First-principles data

1. (001)-oriented Cu2CdGeTe2S2 surface (Fmm2): r2SCAN+rVV10 (remark: may be polar) γ_surf 0.7 J/m2
2. (112)-oriented Pt5SnSi surface (P4/mmm): DFT (r2SCAN) H adsorption energy (r2SCAN) -0.76 eV, O adsorption energy (r2SCAN) 0.16 eV, r2SCAN adsorption energy of H relative to that of O -0.92 eV
3. BaRh4As12 (Im-3): r2SCAN+rVV10 bulk modulus 123 GPa
4. Cu: DFT (r2SCAN) volume per atom 11 Å3/atom; vs experiment: volume 11.60 Å³/atom (diffraction)
5. (100)-oriented Hf5CoSb2 surface (I4/mcm), slab: large: the study of adsorption in BEEF-vdW (on RPBE's structures) BEEF-vdW ensemble uncertainty in the O adsorption energy 0.32 eV
6. Y3VO6 (Ia-3): r2SCAN+U (remark: the magnetic order is undecided) magnetic moment 0.2 Bohr magnetons per atom
7. LiTaO2 (P63/mmc): DFT (r2SCAN) volume per atom 9 Å3/atom
8. Ti5Nb (Cm), (001) surface: DFT (r2SCAN) (remark: on the Ti side of (001), next to Ti) DFT-r2SCAN reaction barrier for CH4 dissociation starting from the free molecule and clean surface 0.402 eV, r2SCAN dissociative adsorption energy of CH4 (adjacent fragments) -1.62 eV, TS energy for CH4 bond scission calculated with the r2SCAN meta-GGA 0.40 eV
9. β-Ga2O3 (C2/m), Ir_Ga: r2SCAN, against HSE06's band edges donor depth below E_c 1.75 eV, depth of the deepest CTL from the closest band edge 1.75 eV
10. BaAu2SnS4 (C2221): r2SCAN+rVV10 calculated density 6.39 g/cm³, decomposition energy (negative if stable) -14 meV/atom, energy of cohesion 4.07 eV atom⁻¹; vs experiment: density 6.418 g/cm³ (X-ray density)
11. (312)-oriented Gd4PbSb2 surface (I-42d): r2SCAN+rVV10 γ_surf 1.2 J/m2
12. CaZn2F6 (P-31m): r2SCAN+U, scaled to measurement r²SCAN+U emission energy E_em of Mn²⁺ 2.00 eV
13. (103)-oriented LaOsGe3 surface (I4mm): DFT (PBEsol) γ_surf 1.4 J/m2
14. spinel MgSc2Se4 (Fd-3m): r2SCAN+rVV10 calculated density 4.14 g/cm³, decomposition energy (negative if stable) 1 meV/atom, energy of cohesion 4.84 eV atom⁻¹
15. Y5Ru2O12 (C2/m): DFT (r2SCAN) elongation of the equilibrium crystal habit 1.17, flatness of the crystal's equilibrium form 1.141, fractional area of the dominant set of symmetry-equivalent faces on the Wulff polyhedron 50 %, mean specific surface energy of the Wulff polyhedron 1.25 J/m2, E_form (5 nm NP) -2.873 eV atom⁻¹, ECS sphericity 0.88
16. Tb2Ni12Ge7 (P-6): DFT (r2SCAN) (remark: 4f moments left out) magnetic moment 0.0 Bohr magnetons per atom